DFT results

DFT (LDA) run on SnPbSeTe in P4/mmm finished: a = 4.363 Å, cell length c = 6.138 Å, density = 7.569 g/cm3, avg. NN distance rNN = 3.069 Å, minimum first-shell distance around Se = 3.069 Å, largest Se–ligand distance in the first coordination shell = 3.085 Å
DFT-PBEsol run on ordered CuIn0.5Al0.5Te2 in I-4 finished: heat of formation = -0.24 eV atom⁻¹
DFT-PBE run on HfSiC2 in R3m, at a pressure of 3 GPa finished: a = 3.296 Å, cell length c = 16.75 Å, density = 7.290 g/cm3, avg. NN distance rNN = 1.967 Å, minimum first-shell distance around Si = 1.887 Å, largest Si–ligand distance in the first coordination shell = 1.988 Å
GLLB-SC run on Ga3PAs2 in Cc, (010) in-plane biaxial strain of +0.75% finished: effective mass of electrons = 0.07 m₀
DFT (LDA) run on NbW2RuO8 in Cmmm finished: heat of formation = -2.31 eV atom⁻¹
HSE06@PBE run on CdK4P2 in R-3m finished: calculated Eg = 1.40 eV
DFT-PBE run on ordered TaSi0.5Ge0.5 in Pmm2, +1.5% [010] uniaxial strain, lateral dimensions fixed finished: D(E) averaged from about 0.2 eV below to about 0.2 eV above EF = 0.366 states/eV per atom, mean Fermi speed = 6.805 10⁵ m/s
DFT-r2SCAN run on ordered In0.5Al0.5N in C2/m finished: heat of formation = -0.46 eV atom⁻¹
WC run on LiVF3 in R-3, -4.5% biaxial strain in the (0001) plane finished: net magnetization = 0.00 μB per atom
PET-OMAD-S (machine-learned potential) run on CdI2, sheet finished: mean in-plane stiffness (2D Young's modulus) = 21.39 N/m
DFT-r2SCAN run on ordered Mg0.25Cd0.5Zn0.25Te in Pm, at a pressure of 3 GPa finished: a = 7.704 Å, unit cell dimension b = 4.442 Å, cell length c = 7.721 Å, density = 5.500 g/cm3, avg. NN distance rNN = 2.681 Å, minimum first-shell distance around Zn = 2.617 Å
PBE+U run on V3PtAg2O8 in Cmc21 finished: a = 6.143 Å, unit cell dimension b = 10.87 Å, cell length c = 10.05 Å
r2SCAN+rVV10 run on SiC in P-6m2, +2.4% biaxial strain in the (0001) plane finished: effective mass of electrons = 0.40 m₀ [measured: unstrained SiC (alpha, wurtzite, P63mc): electron mass = 0.6 m_e (300 K)]
DFT-PBEsol run on Ti4CN3 in Pmmm, (001) in-plane biaxial strain of +1.5% finished: a = 3.034 Å, unit cell dimension b = 4.281 Å, cell length c = 5.931 Å, density = 5.292 g/cm3, avg. NN distance rNN = 2.117 Å, minimum first-shell distance around Ti = 2.111 Å
DFT-PBEsol run on ZrSc2BaO6 in P21/c (remark: doubtful) finished: harmonic mean of the directional hole effective masses = 2.721 m₀
DFT-PBE run on Ni3IrGe2Si2 in Pm, (001) in-plane biaxial strain of +2% finished: largest Si–ligand distance in the first coordination shell = 2.828 Å, strain along the (001) plane normal = -2.110 %
DFT-PBE run on ordered Na0.5Li0.5BiO3 in R3 finished: effective mass of electrons = 0.56 m₀
DFT-PBEsol run on NbTa2N3 in Amm2 finished: heat of formation = -1.33 eV atom⁻¹
DFT-r2SCAN run on rock-salt VC in Fm-3m, -1% biaxial strain in the (001) plane finished: atomic volume = 8.8 A^3/atom [measured: unstrained VC (Fm-3m): volume = 9.14 Å³/atom (diffraction)]
GW (G0W0 from PBE) run on 2H-SnS2 in P-3m1 finished: calculated minimum direct energy gap = 2.425 eV [measured: smallest direct gap = 2.88 eV (CdI2 type, single crystal, forbidden direct transitions, optical absorption)]
DFT (LDA) run on ordered Mg0.5Zn0.5O in P3m1, P3m1 ordering, 25% unlike pairs finished: heat of formation = -2.18 eV atom⁻¹
DFT-PBE run on B3Al2As5 in C2 (remark: without LO-TO splitting) finished: highest phonon wavenumber at q = 0 (without LO–TO splitting) = 605 cm^-1
DFT-PBEsol run on AlLaO3 in Imma, (001) in-plane biaxial strain of -3% (remark: doubtful) finished: harmonic mean of the directional hole effective masses = 0.947 m₀
PET-OMAD-S (machine-learned potential) run on SiGe11 in P3m1 finished: isotropic shear modulus μ (Hill approximation) = 43.22 GPa, isotropic Young's modulus in the Voigt–Reuss–Hill (VRH) scheme = 106.9 GPa, stiffness matrix element C11 = 130.2 GPa, stiffness matrix element C12 = 42.22 GPa, stiffness matrix element C13 = 31.02 GPa, stiffness matrix element C33 = 139.3 GPa
r2SCAN+rVV10 run on beta-H2CoO2, (0001) in-plane biaxial strain of -1.5% finished: a = 3.073 Å, cell length c = 4.573 Å, density = 4.127 g/cm3, avg. NN distance rNN = 1.189 Å, minimum first-shell distance around O = 0.968 Å, largest O–ligand distance in the first coordination shell = 0.968 Å [measured: unstrained H2CoO2 (β, C6 type, P-3m1): a = 3.195, c = 4.66 Å, density = 3.81 g/cm³]
SCAN run on B4N3As in Pmm2, +1% biaxial strain in the (100) plane finished: atomic volume = 7.7 A^3/atom
DFT-PBE run on MnB4 in Immm, ferromagnetic finished: D(E) averaged from about 0.4 eV below to about 0.4 eV above EF = 0.143 states/eV per atom, spin polarization around the Fermi energy = -12.27 %, maximum spin magnetic moment on a single atom = 0.659 Bohr magnetons
B3LYP run on TiPbO3 in R3m finished: calculated Eg = 3.66 eV
rVV10 run on beta-Li3Sb finished: atomic volume = 17.8 A^3/atom [measured: volume = 17.64 Å³/atom (diffraction)]
DFT-PBEsol run on Al2InScO6 in P-3m1 finished: a = 3.240 Å, cell length c = 11.70 Å, density = 4.836 g/cm3, avg. NN distance rNN = 1.925 Å, minimum first-shell distance around Al = 1.860 Å, largest Al–ligand distance in the first coordination shell = 1.888 Å
DFT-PBE run on CdCu3O4 in P3m1 finished: D(E) averaged from about 0.2 eV below to about 0.2 eV above EF = 0.994 states/eV per atom, spin polarization around the Fermi energy = -20.65 %, maximum spin magnetic moment on a single atom = 0.355 Bohr magnetons
DFT-PBE run on cubic CaF2 finished: harmonic mean of the directional hole effective masses = 2.027 m₀